tetragonal Cs₂NaLiS₂ in P-4m2 by r²SCAN → volume 28.4 Å³/atom
L12 Mn₃Ge in Pm-3m, +2.4% uniaxial deformation along [001] by r²SCAN → density of states within about 0.2 eV of the Fermi level 0.639 states/eV per atom, mean Fermi velocity 2.933 10⁵ m/s, spin polarisation near the Fermi level -38.89 %, largest spin moment on one atom 3.267 μB, energy relative to the unstrained cell 3.483 meV/atom, uniaxial stress, positive in tension 3.469 GPa [experimental value: unstrained Mn3Ge (Pm-3m): ordered moment = 0.87 μB (powder, for Mn, saturation magnetisation per Mn)]
trigonal CsPbInCl₆ in P312, -2.4% uniaxial deformation along [11-20] by MACE-MPA-0 (machine-learned potential) → volume 39.4 Å³/atom
rhombohedral AgTaCl₆ in R-3, external pressure of 1.5 GPa by LDA (VWN) → calculated band gap 1.86 eV